DFT results

At the PBE+D3 level, Ag4 C1 O1 Te6 (space group P-62m, no. 189) shows a volume of 25 Å³ per atom.
When TiAu (Pm-3m) is measured, the volume is 17.23 Å³/atom (diffraction). According to r2SCAN, alpha-TiAu has a volume of 17 Å³ per atom.